Simulation summary

WC run on Hf2SnS6, nanosheet finished: ionisation energy = 6.60 eV
hybrid DFT (HSE06) run on Pb2SSe (Pmn21), (100) surface, 6.4 Å film finished: ionisation energy = 4.73 eV
DFT (r2SCAN) run on CsCl-type TiFe finished: E_f = -0.24 eV per atom [experiment: formation enthalpy = -45 kJ/mol, or -0.233 eV per atom (at 298 K, by solution calorimetry)]
DFT (r2SCAN) run on MgZnO2 (P3m1), (11-20) slab, 8.2 Å thick layer finished: surface energy σ = 1.35 J m-2
PBE0@PBE run on Ge5Si (Imm2), (010) slab, hydrogen-terminated film, 12.1 Å thick finished: ionisation energy = 4.97 eV
HSEsol run on In2GaAl3P6 (Cm) finished: calculated largest gap near EF = 2.050 eV, calculated gap between the highest occupied and lowest unoccupied levels = 2.050 eV
DFT (r2SCAN) run on Zn2Sn2Sb3P (P1) finished: mass per unit volume = 5.462 g cm⁻³, avg. NN distance rNN = 2.525 Å, avg. distance from Sb to its 4 NNs = 2.737 Å, avg. distance from P to its 4 NNs = 2.472 Å
DFT-PBEsol run on nickel orthosilicate spinel finished: average volume per atom = 9.2 A^3/atom [experiment: volume = 9.30 Å³/atom (293 K, diffraction)]
HSE06@PBE run on GeSiO4 (P-421m), nitrogen substituting for oxygen (next to 2 Ge and 1 Si), x_N = 12.5% finished: calculated gap between the highest occupied and lowest unoccupied levels = 2.429 eV, M_tot per cell = 1 Bohr magnetons, max. atomic spin moment ms = 0.287 Bohr magnetons
DFT-PBE run on YLuSe2F2 (R-3m), Zr substituting for Lu, 1 in 4 (remark: doubtful) finished: calculated largest gap near EF = 1.277 eV
HSEsol run on sodium niobate (C2/c) finished: calculated bandgap = 5.14 eV [experiment: NaNbO3 (orthorhombic perovskite, Pbcm): band gap = 3.45 eV]
DFT-PBEsol run on GaAlNAs (P3m1), zinc substituting for aluminum, x_Zn = 11.1% finished: unit-cell edge length a = 3.509 Å, cell parameter along the c axis = 6.016 Å, average nearest-neighbor distance at the 3-coordinate dopant site = 2.264 Å, relative change in mean atomic volume = -0.146 %
DFT-PBE run on ScGaBiAlO6 (R3) finished: E_f = -2.29 eV per atom
DFT (LDA) run on antimony selenide (Pnma), nanosheet, number of layers: 1 finished: electron affinity χ = 4.55 eV [experiment: Sb2Se3 (Pnma): electron affinity = 4.15 eV]
DFT (r2SCAN) run on ZrTiSn2S4Se4, sheet (remark: doubtful) finished: WF = 6.13 eV
vdW-DF2 run on Ti2CuAl (Cmmm), neutral copper vacancy, calculated in a cell of 32 atoms finished: density of states N(E) averaged over approximately EF ± 0.4 eV = 1.037 states/eV per atom